Calculated properties

PET-OMat-S (machine-learned potential) predicts that Cd2PbSiAs4 [I-42m] has a cell volume per atom of 28.0 Å3/atom.
PET-OMat-S (machine-learned potential) gives InAl5P3Sb3 [P3m1] a cell volume per atom of 26.1 Å3/atom.
DFT-r2SCAN gives Mg2Cd2ZnSe5 [R3m] a cell volume per atom of 21.2 Å3/atom.
MACE-MPA-0 (machine-learned potential) gives Ni3In2Bi [P6/mmm] ((0001) in-plane biaxial strain of +1.5%) a cell volume per atom of 18.5 Å3/atom.
Experiment gives unstrained TiCo3 (Pm-3m) a volume of 11.38 Å³/atom (diffraction). PET-OMat-S (machine-learned potential) predicts that L12 TiCo3 [Pm-3m] (+3% biaxial strain in the (110) plane) has a cell volume per atom of 11.9 Å3/atom.
DFT-PBEsol predicts that GeSn6C [R3m] (at 2 GPa) has a cell volume per atom of 27.8 Å3/atom.
optB86b-vdW predicts that TiMoN2 [P-3m1] has a cell volume per atom of 9.8 Å3/atom.
DFT-PBEsol predicts that CaNaAuGeS4 [C2] has a cell volume per atom of 22.9 Å3/atom.
MS-B86bl gives Hg2PoTe [P4/mmm] a cell volume per atom of 28.7 Å3/atom.
r2SCAN+D3(BJ) gives CH4 [I-43m] (at 1 GPa) (remark: doubtful: two programs disagree under rVV10) a cell volume per atom of 7.9 Å3/atom.
DFT-PBEsol gives Ga5SiTe4 [I4/m] a cell volume per atom of 24.6 Å3/atom.
PET-OMat-S (machine-learned potential) predicts that Mg2Co2Si3 [C2/m] has a cell volume per atom of 14.0 Å3/atom.
DFT-r2SCAN predicts that PbZnSe2 [P4/mmm] has a cell volume per atom of 24.5 Å3/atom.
DFT-PBEsol gives Co4Au5 [I4/mmm] a cell volume per atom of 14.4 Å3/atom.
DFT-PBEsol gives double perovskite La2NiPtO6 ((001)-layered antiferromagnetic order) a cell volume per atom of 12.2 Å3/atom.
PET-MAD-S 1.6 (machine-learned potential) gives Zr3MoC4 [I4/mmm] a cell volume per atom of 12.3 Å3/atom.